DFT results

1. AlPS4 [P222], Br substituting for S (site 2 of 2), 1 in 16: PBE+D3 (remark: doubtful: it includes the strain energy of another functional's geometry) substitution energy E_sub 0.19 eV
2. Ge5SiC2 [R3m], Al substituting for Si, 1 in 4: GFN1-xTB (tight binding) electronic DOS in a window of about ±0.4 eV centered on the Fermi energy 0.140 states/eV per atom
3. ordered InAs0.25P0.75 [P-43m, No. 215]: GGA-PBE bulk modulus K 57 GPa
4. Li4OI2 [I4/mmm, No. 139], isolated sheet, 2 layers: HSE06@PBE computed Eg (direct) 5.683 eV
5. MgBaSi [P4/nmm, No. 129], (100)-oriented surface, 9.2 Å film: WC (remark: doubtful: it includes the strain energy of another functional's geometry) surface energy σ 0.81 J m-2
6. In3AlO6 [Cm]: GGA-PBE hole conductivity effective mass (directional harmonic mean) 1.661 mₑ
7. TiN [I4/mmm], B substituting for N, under -1% of biaxial strain in the (001) plane, 1 in 16: SevenNet-l3i5 (machine-learned potential) substitution energy E_sub 3.19 eV
8. VIr3 [Pm-3m], (111) surface, 11.0 Å film: revPBE electronic DOS in a window of about ±0.2 eV centered on the Fermi energy 0.833 states/eV per atom
9. ordered Mg0.5Zn0.5O [P4/mmm, No. 123]: GGA-PBE cell volume per atom 10.0 A^3/atom
10. CdAu [P-6m2, No. 187]: PET-MAD-S 1.6 (machine-learned potential) (remark: doubtful: it relaxed to a cell whose proportions differ from the given one's by over 8%) cell volume per atom 19.3 A^3/atom; vs observed: CdAu (Pm-3m): volume = 18.30 Å³/atom (diffraction)
11. Zn2Mg2S3Te [Amm2, No. 38], Ga_Zn, 1 in 8: PBE+D3 computed max. energy gap near EF 0.499 eV, computed gap between the highest occupied and lowest unoccupied levels 0.000 eV
12. Pb2Ge2SSe2Te, sheet: r²SCAN (remark: doubtful) CBM depth below vacuum 3.10 eV
13. HfSeS [P3m1, No. 156], isolated sheet, 4 layers: PBE+D3(BJ) mean NN distance 2.585 angstrom, thickness d from the bottommost to the topmost atom 21.04 angstrom, average interlayer spacing 5.974 angstrom
14. Zn4SSe2Te [P3m1, No. 156], (11-20)-oriented surface, 10.0 Å film: WC ionization energy 5.34 eV
15. MgZnSnGeO6 [R3]: PBE+D3(BJ) electron effective mass 0.26 mₑ
16. B3 ZnO, Au_Zn, 1 in 16: GGA-PBE (remark: doubtful) substitution energy E_sub 4.44 eV